At the PBEsol level, ordered CdS0.6Te0.4 [I-4m2] shows a theoretical smallest direct gap of 0.441 eV. According to LDA, MgTe [F-43m] (+2% uniaxial strain along [001], other dimensions held) has a theoretical smallest direct gap of 2.074 eV. When unstrained MgTe (F-43m) is measured, the band gap is 3.5 eV (quoted in the Experimental column of Table 1). At the optPBE-vdW level, S5 Se1 Ti3 [R3] (using the Zr3SeS5 cell parameters) shows a theoretical smallest direct gap of 0.341 eV. According to HSE06, Cu4 K1 Nb2 S8 Tl1 [Pm] has a theoretical smallest direct gap of 2.502 eV. According to GLLB-SC, Ba2 Cl1 P1 [R-3m] has a theoretical smallest direct gap of 2.778 eV. According to DD-RSH-CAM, Cs1 Sb1 Sr1 [P4/nmm] has a theoretical smallest direct gap of 2.229 eV. According to DD-RSH-CAM, Ca1 Mg5 Se6 [C2/m] (P = 8 GPa) has a theoretical smallest direct gap of 4.119 eV. According to HSE06, α-lithium iodate (+1.6% isotropic strain within the (0001) plane) has a theoretical smallest direct gap of 5.278 eV.